DFT results

Compound	Space group	System	Functional	Remark	Result	lab value
tetragonal Bi2Ca5OSe	No. 123	-	LAK	-	theoretical smallest direct gap 1.131 eV	-
orthorhombic Pd2Ti2GeSi	No. 26	-	DFT-HSE06	-	theoretical band gap 0.00 eV	-
rhombohedral GaAg2ZnLa4	No. 160	R3m order with 75% unlike pairs	DFT-r2SCAN	-	density of states within about 0.4 eV of the Fermi level 0.951 states/eV per atom; energy relative to the R-3m order with 100% unlike pairs -3.463 meV/atom	-
cubic CO2	No. 205	at 2 GPa	SevenNet-l3i5+D3(BJ) (machine-learned potential)	-	volume 12.8 Å³ per atom	CO2 (Pa-3) at ambient pressure: volume 14.82 Å³/atom (150 K, diffraction)
monoclinic InZnLiSe3	No. 8	-	DFT-PBEsol	doubtful	hole mass (harmonic mean over directions) 0.399 m_e	-
B2 SrO	-	-	PET-OMat-S (machine-learned potential)	-	volume 15.5 Å³ per atom	SrO (Fm-3m): volume 17.18 Å³/atom (diffraction)
fcc Ag	-	+1.5% biaxial strain in the (111) plane	LAK	-	theoretical band gap 0.00 eV	unstrained Ag (Fm-3m): band gap 0 eV (a metal, no gap)
AgAlGeO4	I-4	-	HLE17	-	mean electron mass 0.60 electron masses	-
tetragonal NbLi3O4	No. 121	-	PET-OMat-S (machine-learned potential)	-	volume 11.8 Å³ per atom	NbLi3O4 (C2/m): volume 9.48 Å³/atom (300 K, diffraction)
wolframite-type MoNiO4	No. 13	-	HLE17	-	net moment 0.33 μB per atom	-
cubic Ga3Pu	No. 221	-	DFT-PBEsol	-	density of states within about 0.4 eV of the Fermi level 1.090 states/eV per atom; shear modulus (Hill average) 60.69 GPa; Young's modulus (Hill average) 147.9 GPa; highest zone-centre vibration of the computed cell 191.4 cm⁻¹; largest spin moment on one atom 4.843 μB; Poisson's ratio (Hill average) 0.218	-
orthorhombic NiRu2	No. 63	-	DFT-r2SCAN	without LO-TO splitting	top optical phonon 243 cm⁻¹	-
C32H16O6	P21/c	-	r²SCAN+D3(BJ)	-	lowest optical phonon at the zone centre (negative if imaginary) 13.39 cm⁻¹	-
FePdCu2	I-4m2	-	DFT (LDA)	-	volume 11.9 Å³ per atom	-
rhombohedral AlCu2Eu	No. 166	-	optB88-vdW+U	-	net moment 1.80 μB per atom	-
trigonal TaTiLuO6	No. 163	-	DFT-PBEsol	-	energy of formation -3.24 eV per atom	-
hexagonal AlMnLa3S7	No. 173	spins ferromagnetic	DFT-PBEsol	-	net moment 0.42 μB per atom	-
CoGa2S4	I-4	spins 120° spiral	DFT-HSE06	doubtful: the k-mesh, or the interpolation on it, may be too coarse	energy relative to the parallel start 0.754 meV per Co atom	-
monoclinic Ga3TeSe2	No. 12	-	rev-vdW-DF2	-	theoretical smallest direct gap 0.903 eV	-
trigonal Ga5In3Se5S3	No. 156	at 2 GPa	HSE06+D3	-	change in volume -6.476 %	-
RuPtRhAl	F-43m	on the lattice of RuPtNiAl	DFT-PBEsol	-	mean Fermi velocity 2.265 10⁵ m/s	-
orthorhombic AgZrSb	No. 62	-	DFT-r2SCAN	-	volume 21.3 Å³ per atom	-
tetragonal ZnMnAgAsTe4	No. 82	-	BEEF-vdW	-	energy of formation -0.12 eV per atom	-
rhombohedral V6NO	No. 148	-	DFT-PBEsol	-	volume 11.1 Å³ per atom	-